MS1 gives RhCu2 (Immm) a DOS near EF (about ±0.2 eV) of 1.038 states/eV per atom and an average Fermi velocity of 3.199 10⁵ m/s. As measured, GaN (F-43m) has a highest zone-centre phonon of 552 cm⁻¹. GFN1-xTB (tight binding) predicts that rock-salt GaN (Fm-3m) (remark: without LO-TO splitting) has a top zone-centre optical mode of 106 1/cm. MACE-MPA-0 (machine-learned potential) predicts that Ag3CoAl4 (P4/mmm) has a min. optical phonon freq. at Γ (imag. as negative) of 33.45 1/cm. MACE-MPA-0 (machine-learned potential) gives PtWHf2 (Fm-3m, No. 225) a min. optical phonon freq. at Γ (imag. as negative) of 115.2 1/cm. SOGGA predicts that CdCoS2 (P-4m2) (remark: not the ground state; doubtful: it includes the strain energy of another functional's geometry) has an enthalpy of formation of 0.05 eV per atom. optB86b-vdW predicts that YMo2B6 (P6/mmm) has an enthalpy of formation of -0.45 eV per atom. SevenNet-l3i5 (machine-learned potential) gives InLaSe2 (R3m, No. 160) a c11 of 47.64 GPa, a c12 of 25.21 GPa, a c13 of 14.82 GPa, a c33 of 28.71 GPa and a c44 of -0.23 GPa. MACE-MPA-0 (machine-learned potential) predicts that SnNiCdSe4 (I-4, No. 82) (remark: not the ground state) has a min. optical phonon freq. at Γ (imag. as negative) of 48.94 1/cm. TM gives Ru2YP2 (I4/mmm, No. 139) a cell volume per atom of 15.3 Å3/atom. r2SCAN gives AgMgSrSi2 (I-4m2, No. 119) a bulk resistivity at room temperature of 10.6 uOhm cm. PBEsol gives In3HfN4 (Pm-3m, No. 221) (-0.8% equibiaxial strain in (110)) (remark: without LO-TO splitting) a top zone-centre optical mode of 482 1/cm. PBEsol predicts that BaSrO4 (C2/m, No. 12) (remark: without LO-TO splitting) has a top zone-centre optical mode of 921 1/cm. TM gives Cd4Hg2STe5 (P3m1) (+2% biaxial strain in the (0001) plane) a cell volume per atom of 33.6 Å3/atom. HSE06 predicts that AlYN2 (P3m1, No. 156) (-0.5% equibiaxial strain in (10-10)) has a calculated minimum direct band gap of 3.602 eV. HSE06 predicts that KBaLaWO6 (F-43m) has a calculated Eg of 3.96 eV. HSE06 gives CuNi (Pm-3m, No. 221) (remark: without LO-TO splitting) a top zone-centre optical mode of 263 1/cm.